DFT results

| compound | symmetry | system | method | remark | result | experiment |
|---|---|---|---|---|---|---|
| Y2CBr2 | R-3m | applied [11-20]–[0001] shear of +2.4% | DFT (LDA) | - | lowest zone-centre optic mode frequency (negative when imaginary) 80.95 cm⁻¹ | - |
| TaIrSi | F-43m | -1.5% uniaxial strain parallel to [111] | BEEF-vdW | - | strain-induced change in total energy 3.398 meV per atom; applied uniaxial stress (σ > 0 for tension) -4.116 GPa | - |
| CoNiGaHg | Pmmm | - | DFT-r2SCAN | - | DOS near EF (about ±0.4 eV) 0.695 states/eV per atom; maximum phonon frequency at Γ (simulation cell) 254.2 cm⁻¹ | - |
| PbCdSe2 | R-3m | +2% uniaxial strain along [0001] | mTASK | - | calculated minimum direct band gap 2.026 eV | - |
| Mn2RhGe | P4/mmm | - | PBEsol+DMFT | - | max. long-lived d moment (PM state) 3.391 μ_B; maximum short-time (τ = 0) d-shell moment 3.584 μ_B | - |
| Fe6Al3VSi2 | Cmmm | - | DFT-r2SCAN | - | formation energy -0.28 eV/atom | - |
| LaIn4AgS8 | R3m | - | DFT-HSE06 | - | calculated band gap 0.94 eV | - |
| CaCo2Si2 | I4/mmm | +3% uniaxial strain parallel to [110] | r²SCAN+rVV10 | - | cell volume per atom 14.9 Å³/atom | - |
| Na3SbSe4 | I-42m | - | DFT-HSE06 | - | calculated band gap 2.49 eV | - |
| NiAu3 | P4/mmm | under biaxial strain of -1.5% in the (001) plane | DFT-HSE06 | - | cell volume per atom 15.7 Å³/atom | - |
| TiAlO3 | R-3 | under biaxial strain of +0.5% in the (0001) plane | DFT-PBEsol | - | cell volume per atom 9.5 Å³/atom | - |
| Ti4N4At3Br | Fmm2 | cell parameters taken from Hf4N4At3Br | optB88-vdW | - | calculated band gap 0.00 eV | - |
| MgZn2In2O6 | R3m | cell parameters taken from CdZn2In2O6 | DFT-HSE06 | - | calculated minimum direct band gap 2.205 eV | - |
| LiCa2PO | P4/mmm | - | DFT-r2SCAN | - | formation energy -1.96 eV/atom | - |
| Nb3HfCN3 | P4mm | - | AM05 | - | calculated band gap 0.00 eV | - |
| SrB2PtO6 | R-3 | under biaxial strain of +3% in the (11-20) plane | DFT-HSE06 | - | calculated band gap 3.87 eV | - |
| BaGa2O4 | C2 | - | DFT-PBEsol | - | average ε∞ 3.521; orientationally averaged refractive index in the long-wavelength limit 1.876 | - |
| CdHg2ZnTe4 | P3m1 | - | PET-OMat-S+D3(BJ) (machine-learned potential) | - | G_VRH 13.22 GPa; Young's modulus (Voigt–Reuss–Hill average) 35.78 GPa; C11 57.41 GPa; C12 34.12 GPa; C13 27.35 GPa; C33 74.24 GPa | - |
| rhombohedral BaTiO3 | - | under an applied pressure of 4 GPa | DFT-HSE06 | - | calculated minimum direct band gap 3.741 eV | BaTiO3 (P4mm) at ambient pressure: smallest direct gap 3.05 eV (298 K, optical absorption) |
| Ga4PSb3 | R3m | cell parameters taken from Ga4PAs3 | DFT-HSE06 | doubtful | calculated band gap 0.20 eV | - |
| Rh2CoNi | C2/m | - | DFT-PBEsol | - | cell volume per atom 12.2 Å³/atom | - |
| MoNi2 | Fd-3m | - | DFT-PBEsol | - | cell volume per atom 11.8 Å³/atom | - |
| příbramite (CuSbSe2) | Pnma | - | DFT-r2SCAN | without LO-TO splitting | highest-frequency Γ mode without LO–TO splitting 219 cm⁻¹ | CuSbSe2 (Pnma): highest zone-centre phonon 223.1 cm⁻¹ (film, far-infrared FTIR) |
| BaTiPb2O6 | P4mm | - | SevenNet-l3i5 (machine-learned potential) | - | cell volume per atom 15.5 Å³/atom | - |
| SnSiC | P-3m1 | - | DFT-PBEsol | - | volumetric mass density 4.977 g cm⁻³; mean NN distance 2.023 Å; unit-cell edge length a 3.632 Å; length of lattice vector c 9.276 Å; average nearest-neighbor distance at the 3-coordinate Sn site 2.255 Å | - |
| Au2AgIn2Sn | P-4m2 | under biaxial strain of -0.75% in the (001) plane | DFT-HSE06 | - | DOS near EF (about ±0.2 eV) 0.273 states/eV per atom; ⟨σ∥⟩ (tension positive) -0.599 GPa | - |
| BaTiAs2 | P63/mmc | +3.6% biaxial strain in the (0001) plane, other dimensions held | SevenNet-0 (machine-learned potential) | - | strain-induced change in total energy 22.03 meV per atom; ⟨σ∥⟩ (tension positive) 3.635 GPa | - |
| Ta4NbBi | Amm2 | - | DFT (LDA) | - | DOS near EF (about ±0.4 eV) 0.758 states/eV per atom | - |
| BaCaZnAu2 | I-4m2 | - | DFT-PBEsol | - | cell volume per atom 25.4 Å³/atom | - |
| WVS3Te | P3m1 | - | SCAN+rVV10 | - | DOS near EF (about ±0.2 eV) 0.125 states/eV per atom; degree of spin polarisation around EF -53.19 %; highest spin moment of any atom 0.904 μ_B | - |
| LaPdP | P63/mmc | - | DFT-HSE06 | without LO-TO splitting | highest-frequency Γ mode without LO–TO splitting 276 cm⁻¹ | - |
| RbK2NaBr4 | P2/m | -1.5% biaxial strain in the (001) plane | rev-vdW-DF2 | - | strain-induced change in total energy 1.324 meV per atom; ⟨σ∥⟩ (tension positive) -0.344 GPa | - |